monoclinic TeSO4 (Cc, #9), V_{O}× center (site 1 of 4), simulation box of 24 atoms by r2SCAN => theoretical maximum gap around the Fermi energy 2.313 eV, theoretical energy gap between occupied and unoccupied states 2.313 eV
Ga5PAs2Sb2 (I-4m2) by HSE06 => theoretical maximum gap around the Fermi energy 0.829 eV, theoretical energy gap between occupied and unoccupied states 0.829 eV
MgPb2S2Se (P3m1), neutral Pb vacancy (next to 3 S and 3 Se), 24-atom cell by PBEsol => theoretical maximum gap around the Fermi energy 0.616 eV, theoretical energy gap between occupied and unoccupied states 0.046 eV
huntite-type LaFe3B4O12 by HSE06 (remark: not the ground state) => theoretical maximum gap around the Fermi energy 3.558 eV, theoretical energy gap between occupied and unoccupied states 3.558 eV, largest single-site spin moment (m_max) 4.209 μ_B
monoclinic RbAuZnS2 (C2/m, #12), Br_{S} center, 1-in-12 replacement by HSE06 => theoretical maximum gap around the Fermi energy 1.188 eV, theoretical energy gap between occupied and unoccupied states 0.793 eV, M_tot per cell 1 μ_B, largest single-site spin moment (m_max) 0.190 μ_B
spinel ZnGa2O4 (Fd-3m), Co substituting for Zn, 1 in 4 by DD-RSH-CAM => theoretical maximum gap around the Fermi energy 5.522 eV, theoretical energy gap between occupied and unoccupied states 5.522 eV, M_tot per cell 3 μ_B, largest single-site spin moment (m_max) 2.741 μ_B
rhombohedral CdBi2PbO6 (R3, #146), F_{O} center (site 1 of 2), 1-in-24 replacement by HSE06 (remark: doubtful: the cells may differ in a second way, such as a distortion that only some of them made, so their differences needn't come from the stated change) => theoretical maximum gap around the Fermi energy 1.159 eV, theoretical energy gap between occupied and unoccupied states 1.159 eV
AgNCO (R-3), B substituting for N, 1 in 12 by B3LYP => theoretical maximum gap around the Fermi energy 2.311 eV, theoretical energy gap between occupied and unoccupied states 2.311 eV, M_tot per cell 2 μ_B, largest single-site spin moment (m_max) 0.507 μ_B
PbFCl-type lanthanum fluorosulfide, N_{S} center, 1-in-8 replacement by r2SCAN => theoretical maximum gap around the Fermi energy 1.488 eV, theoretical energy gap between occupied and unoccupied states 1.488 eV; vs experiment: undoped LaSF (P4/nmm): optical gap 2.8 eV (at an unstated temperature)
rhombohedral Ti4Pt3NiGe4 (R3m, #160) by HSE06 => theoretical maximum gap around the Fermi energy 1.231 eV, theoretical energy gap between occupied and unoccupied states 1.231 eV
monoclinic BiTe2 (C2/m, #12) by vdW-DF-cx => theoretical maximum gap around the Fermi energy 0.266 eV, theoretical energy gap between occupied and unoccupied states 0.266 eV
monoclinic Cd2HgZn3Se6 (Cm, #8), V_{Se}× center (next to 2 Cd and 2 Zn), simulation box of 36 atoms by r2SCAN => theoretical maximum gap around the Fermi energy 1.361 eV, theoretical energy gap between occupied and unoccupied states 1.361 eV